When KAlO2 (Pbca) is measured, the volume is 14.35 Å³/atom (diffraction). We ran r2SCAN on cubic potassium metaaluminate and found that its volume is 16.1 Å³ per atom. We ran PET-OMat-S (machine-learned potential) on monoclinic YSc₂N₃ (C2/m) and found that its volume is 12.6 Å³ per atom. When rhombohedral CoNiO₂ (R3̄m) (+2.4% biaxial strain in the (11-20) plane, other dimensions held) is calculated with PBE, the net moment is 0.25 μB per atom. When rhombohedral potassium chromium disulfide (KCrS₂) (R3̄m) (spins ferromagnetic) is calculated with LDA+U, the net moment is 0.75 μB per atom. Experimentally, Cs2SnCl6 (Fm-3m) has a volume of 30.78 Å³/atom (diffraction). When tetragonal cesium hexachlorostannate(IV) (Cs₂SnCl₆) (I4/mmm) is calculated with MACE-MPA-0 (machine-learned potential), the volume is 34.6 Å³ per atom. When ramsdellite MnO2 (Pnma) (+1.5% biaxial strain in the (001) plane) is calculated with PBE, the net moment is 0.00 μB per atom. We ran PBE+D3(BJ) on monoclinic CuC₂N₂Te₂ (C2/m) and found that its density is 4.376 g/cm³, its mean distance to the nearest neighbour is 1.515 Å, its lattice constant a is 11.48 Å, its lattice constant b is 3.383 Å, its lattice constant c is 7.251 Å and its β of the conventional cell is 92.10 °. When trigonal Ti₂S₃Se (P3m1) is calculated with PBE+D3(BJ), the density of states within about 0.2 eV of the Fermi level is 0.219 states/eV per atom, the shear modulus (Hill average) is 33.02 GPa, the Young's modulus (Hill average) is 79.05 GPa, the elastic constant C11 is 136.9 GPa, the elastic constant C12 is 27.61 GPa and the elastic constant C13 is 13.19 GPa. We ran SevenNet-l3i5 (machine-learned potential) on rhombohedral Li₂SbAsO₆ (R3) and found that its volume is 10.9 Å³ per atom. When tetragonal HfZr₂TiO₈ (P4̄m2) (at 16 GPa) is calculated with SevenNet-l3i5 (machine-learned potential), the volume is 10.3 Å³ per atom. We ran PBE on hexagonal Mo₂RuN₃ (P6̄m2) (remark: doubtful: it includes the strain energy of another functional's geometry) and found that its energy of formation is 0.00 eV per atom. When trigonal NbMo₂ (P3̄m1) is calculated with PBEsol, the density of states within about 0.2 eV of the Fermi level is 0.536 states/eV per atom, the shear modulus (Hill average) is 104.5 GPa, the Young's modulus (Hill average) is 275.0 GPa, the elastic constant C11 is 386.5 GPa, the elastic constant C12 is 173.1 GPa and the elastic constant C13 is 194.3 GPa.